DFT results

(100)-oriented LaPtAuSi2 surface [P4/nmm], t_film = 12.9 Å
functional: SCAN+rVV10
density of states within about 0.2 eV of the Fermi energy: 0.448 states/eV per atom

MgCd5S2Te4 [P1], neutral magnesium-on-cadmium antisite defect (site 3 of 5), vs. pure elements, 24 atoms/cell
functional: hybrid DFT (HSE06)
remark: doubtful: it includes the strain energy of another functional's geometry
defect formation enthalpy ΔHf: -1.08 eV

Ti5ZnGa2 [C2/m], Al substituting for Zn, 1 in 4
functional: r²SCAN+D3(BJ)
substitutional energy: -0.71 eV

MgNd2TiO6 [P2_1/c]
functional: HISS
net spin moment: 0.60 μ_B/atom

ordered Hf4.5Ti0.5N2 [P1], distant dopant pair
functional: DFT (r2SCAN)
cell length a: 7.598 angstrom
cell parameter along the b axis: 8.101 angstrom
cell parameter along the c axis: 8.191 angstrom
minimum Ti–Ti separation: 5.090 angstrom

La2Pt4InSi3 [P-4m2], neutral indium-on-platinum antisite defect (site 2 of 3), vs. pure elements, 30 atoms/cell
functional: DFT (r2SCAN)
defect formation enthalpy ΔHf: 1.68 eV

Sr2Ir4ZnSn3 [P-4m2], neutral strontium vacancy, vs. pure elements, 30 atoms/cell
functional: DFT (LDA)
remark: doubtful: it includes the strain energy of another functional's geometry
defect formation enthalpy ΔHf: 4.75 eV

FeCoGa [I4mm], neutral gallium-on-cobalt antisite defect, vs. pure elements, 27 atoms/cell
functional: hybrid DFT (HSE06)
remark: doubtful: it includes the strain energy of another functional's geometry
defect formation enthalpy ΔHf: 1.77 eV

BaMnPtO6 [P312], (11-20) surface, 7.7 Å film
functional: DFT-PBEsol
remark: doubtful
specific surface energy: 0.93 J m-2

Sc3Rh4Ga [R-3m], Pt substituting for Rh (8-fold site), 1 in 16
functional: MS1
density of states within about 0.4 eV of the Fermi energy: 0.367 states/eV per atom

VMn2Co [Fm-3m]
functional: MACE-MPA-0 (machine-learned potential)
lowest q = 0 optical phonon frequency ν_opt (minus sign if imaginary): 163.5 1/cm

Ti6CuGa2 [P-62m]
functional: hybrid DFT (HSE06)
volume: 16.0 Å^3/atom

EuAu5 [P6/mmm]
functional: DFT-PBEsol
cell length a: 5.526 angstrom
cell parameter along the c axis: 4.617 angstrom
measured: a = 5.576, c = 4.575 Å (diffraction)

(100)-oriented LaRuFeP2 surface [I-4m2], t_film = 5.9 Å
functional: hybrid DFT (HSE06)
density of states within about 0.2 eV of the Fermi energy: 0.375 states/eV per atom

IrSiTe [P21/c], (001) surface, 11.6 Å film
functional: LAK
remark: doubtful: it includes the strain energy of another functional's geometry
specific surface energy: 0.96 J m-2

(110)-oriented Fe4Pt4Ni surface [I4/mmm], t_film = 11.4 Å
functional: PET-OMat-S (machine-learned potential)
specific surface energy: 2.20 J m-2

(010)-oriented Rb2LiVS4 surface [Fddd], t_film = 13.0 Å
functional: CHGNet 0.3.0+D3(BJ) (machine-learned potential)
specific surface energy: 0.27 J m-2

Ta2Co [I4/mcm], chromium substitutional on cobalt, sublattice concentration 1/8
functional: hybrid DFT (HSE06)
substitutional energy: 2.09 eV

Ge5Si7 [P2], neutral germanium vacancy (site 2 of 3), in the germanium-rich limit, using a cell of 48 atoms
functional: SevenNet-l3i5 (machine-learned potential)
defect formation enthalpy ΔHf: 2.06 eV

WC-type RuB, antimony substitutional on ruthenium, sublattice concentration 1/18
functional: SG4
density of states within about 0.4 eV of the Fermi energy: 0.299 states/eV per atom

GaAl5As6 [P-4m2], germanium substitutional on gallium, sublattice concentration 1/4
functional: hybrid DFT (HSE06)
calculated maximum gap around the Fermi energy: 1.223 eV
calculated HOMO-LUMO energy gap ΔEHL: 0.000 eV

fluorite PaO2
functional: DFT-PBEsol
heat of formation: -3.64 eV per atom

Ti3Cu4Ge2 [P-62m]
functional: HISS
calculated bandgap energy: 0.00 eV

Sc6Ga2N [Fm-3m]
functional: r²SCAN+rVV10
volume: 18.6 Å^3/atom

MoSi [P4/nmm], neutral Si-on-Mo antisite, 32-atom cell
functional: SG4
density of states within about 0.4 eV of the Fermi energy: 0.369 states/eV per atom

SrCa2Cu9 [C2/m]
functional: r²SCAN+D3(BJ)
heat of formation: -0.05 eV per atom

BaSr2Sc2O6 [I4/mmm], magnesium substitutional on strontium, sublattice concentration 1/6
functional: DFT (r2SCAN)
remark: doubtful: the cell's symmetry or starting geometry may have kept it from a lower structure
substitutional energy: 2.07 eV

chalcopyrite CuInTe2, gallium substitutional on indium, sublattice concentration 1/8
functional: DFT (LDA)
remark: doubtful: it includes the strain energy of another functional's geometry
substitutional energy: -0.02 eV

Bi2Sb2S3Te3, Pb substituting for Bi in a sheet, 1 in 4
functional: HSE12
remark: doubtful
CBM depth below vacuum: 5.44 eV

VAl2Cl8 [C2/c], neutral interstitial vanadium, vs. pure elements, 44 atoms/cell
functional: rVV10
remark: doubtful: the pseudopotential, basis or grid may have caused an error
defect formation enthalpy ΔHf: 3.01 eV

Ta3WMo8 [P1], neutral Mo vacancy (site 7 of 8), 24-atom cell
functional: DFT (r2SCAN)
avg. 1NN radial relaxation around the defect (+ outward, − inward): -0.032 angstrom
largest displacement of a host atom: 0.084 angstrom

CaLa2Ru [C2/m], (100) surface, 18.8 Å film
functional: rev-vdW-DF2
work function: 2.74 eV